Task: estimate the r2SCAN result for cubic AlLaO3 (#221) (uniaxially strained by +3% along [110]).
Answer: average electron effective mass 0.55 mₑ

Q: What does PBE give for hexagonal close-packed Ni (+1.5% (0001) biaxial strain)?
A: The magnetic moment per atom is 0.7 Bohr magnetons per atom.
Experiment gives unstrained Ni (Fm-3m) a saturation moment per atom of 0.604 μB (extrapolated to 0 K).

Task: estimate the r²SCAN+rVV10 result for Cu2NiAl (#225) (with the lattice vectors of Cu2NiSn).
Answer: electronic DOS in a window of about ±0.2 eV centered on the Fermi energy 0.451 states/eV per atom, Fermi velocity averaged over the Fermi surface 7.555 10⁵ m/s and maximum atom-resolved spin moment 0.000 μ_B

Q: What does AM05 give for zinc-blende CdSe?
A: The calculated lowest direct bandgap is 0.575 eV.
Measurements on CdSe (F-43m) find a band gap of 1.7 eV (sphalerite, 300 K, direct).

Q: What does LDA give for AuGaTe2 (#164) (remark: doubtful: it includes the strain energy of another functional's geometry)?
A: The ΔHf is 0.0 eV atom⁻¹.

Q: What does PBEsol give for ordered Ga0.5Al0.5As0.5Sb0.5 (#160) (uniaxially strained by +1% along [0001])?
A: The elastic strain energy is 0.824 meV per atom and the uniaxial tensile stress (negative in compression) is 1.086 GPa.

Task: estimate the PBE+U result for Gd3Ni4Si4 (#71).
Answer: ΔHf -0.7 eV atom⁻¹

Task: estimate the PBE result for Nd2NiSn3 (#191).
Answer: a 9.143 angstrom and unit-cell parameter c 4.295 angstrom

Task: estimate the revPBE result for MgFeTe2 (P-4m2) (remark: not the ground state; without LO-TO splitting).
Answer: top zone-centre optical mode 256 cm^-1

Q: What does PBE+D3(BJ) give for ordered MoS0.5Se1.5 (#164) (P-3m1 ordering, 20% unlike pairs)?
A: The volume is 19 A^3/atom.

Q: What does RPBE give for Al2PSb (R3m) (at 0.5 GPa)?
A: The lowest optical-branch frequency at the BZ center (negative for an imaginary mode) is 76.16 cm^-1.

Q: What does PET-OMAD-S (machine-learned potential) give for In3GaSbP3 (R3m) (-1% biaxial strain in the (0001) plane)?
A: The lowest optical-branch frequency at the BZ center (negative for an imaginary mode) is 48.16 cm^-1.

Task: estimate the LDA result for Mg2TiSiO6 (#146).
Answer: θD^el 822.2 K

Task: estimate the PBE result for PtCoNiSi6 (#156) (under 4.5 GPa).
Answer: volume 14 A^3/atom

Q: What does PBEsol give for a nanosheet of VSe2 (uniaxial ε = +1% along the shortest lattice translation) (remark: not the ground state; doubtful)?
A: The magnetic moment per atom is 0.1 Bohr magnetons per atom.

Q: What does r2SCAN give for MnSe (P63/mmc) (at 16 GPa) (remark: not the ground state; doubtful: it relaxed to a cell whose proportions differ from the given one's by over 8%)?
A: The electronic DOS in a window of about ±0.2 eV centered on the Fermi energy is 0.507 states/eV per atom, the Fermi velocity averaged over the Fermi surface is 4.479 10⁵ m/s, the spin polarization around the Fermi energy is 26.89 % and the maximum atom-resolved spin moment is 4.157 μ_B.

Task: estimate the PBE+D3(BJ) result for ReSSe (#186) (under 4 GPa).
Answer: volume change -5.972 %

Q: What does r2SCAN give for Y4AsO4Cl (#10) (uniaxially strained by -1% along [010])?
A: The volume is 17 A^3/atom.

Q: What does PET-OMat-S (machine-learned potential) give for PdNi3GeSi3 (#6) (-0.75% (100) biaxial strain)?
A: The elastic strain energy is 0.727 meV per atom and the average in-plane stress (tensile positive) is -1.212 GPa.

Q: What does PBE give for ScInSe2Te (#160) (remark: doubtful: the gap is so narrow that the bands may be inverted)?
A: The average electron effective mass is 0.42 mₑ.

Task: estimate the PBEsol result for sudburyite (PdSb) (P63/mmc) (started as P63/mmc).
Answer: electronic DOS in a window of about ±0.2 eV centered on the Fermi energy 0.462 states/eV per atom

Task: estimate the PBE result for Mn3Ni3AsP2 (P-62m) (remark: not the ground state).
Answer: magnetic moment per atom 0.9 Bohr magnetons per atom

Task: estimate the Stillinger-Weber (force field) result for ordered ZnS0.5Se0.5 (#156).
Answer: incompressibility 81 GPa

Task: estimate the PBEsol result for Ba2TaOsO6 (P4/mmm).
Answer: ΔHf -2.5 eV atom⁻¹

Q: What does PBE+D3(BJ) give for NbPtS4 (#12) (under 1 GPa)?
A: The a is 12.23 angstrom, the lattice parameter b is 3.468 angstrom, the unit-cell parameter c is 5.933 angstrom, the calculated density is 6.268 g/cm3 and the average nearest-neighbor distance is 2.422 angstrom.

Q: What does PBE+D3(BJ) give for Ga2SeS (P63mc) (+2% uniaxial strain along [1-100])?
A: The volume is 23 A^3/atom.

Q: What does PBEsol give for GeO2 (#70) (remark: doubtful)?
A: The volume is 17 A^3/atom.
As measured, GeO2 (P42/mnm) has a volume of 9.26 Å³/atom (diffraction).

Task: estimate the r2SCAN result for TiCrCN (#160) (with the lattice vectors of TiWCN).
Answer: magnetic moment per atom 0.7 Bohr magnetons per atom

Task: estimate the MACE-MPA-0 (machine-learned potential) result for ordered Sn0.5Ge0.25Si0.25 (#25).
Answer: Hill-averaged shear modulus GH 16.21 GPa and E_VRH 44.00 GPa

Task: estimate the PBEsol result for Pb2SnTiO6 (#99).
Answer: lowest optical-branch frequency at the BZ center (negative for an imaginary mode) -90.67 cm^-1, ⟨ε∞⟩ 6.766, long-wavelength refractive index n∞ averaged over polarisation directions 2.601 and birefringence n∥ − n⊥ relative to the optic axis -0.073

Task: estimate the PBE result for BaZn2 (#74) (-2% (001) biaxial strain).
Answer: first-shell Ba bond distance (max.) 4.467 angstrom

Q: What does HSE06@PBE give for ordered LiTa0.5Nb0.5O3 (#148) (-1.5% (0001) biaxial strain)?
A: The calculated E_gap is 4.9 eV.